At the r2SCAN+D3(BJ) level, rhombohedral Sr₂N (R3̄m) shows a formation energy from the elements of -0.73 eV/atom. According to MACE-MPA-0 (machine-learned potential), cubic RuFeCoSi (F4̄3m) has a formation energy from the elements of -0.32 eV/atom. At the PBE level, cubic AlIn₃ (Pm3̄m) shows a formation energy from the elements of 0.13 eV/atom. According to PBEsol, Na2S (Pnma) (remark: doubtful: it includes the strain energy of another functional's geometry) has a formation energy from the elements of -1.04 eV/atom. Experiment gives Na2S (Fm-3m) a formation enthalpy of -365 kJ/mol, or -1.26 eV/atom (298 K, thermochemical tables). According to rev-vdW-DF2, tetragonal WGeSi (I4mm) (remark: doubtful: it includes the strain energy of another functional's geometry) has a formation energy from the elements of -0.09 eV/atom. According to PET-OMat-S (machine-learned potential), VPBr (P63mc) (remark: doubtful: it includes the strain energy of another functional's geometry) has a formation energy from the elements of -0.40 eV/atom. At the r2SCAN level, tetragonal ZnCdO₂ (P4/mmm) shows a formation energy from the elements of -1.28 eV/atom. At the PBEsol level, cubic Ti₄Pt₄SiGe₃ (P4̄3m) shows a formation energy from the elements of -0.92 eV/atom.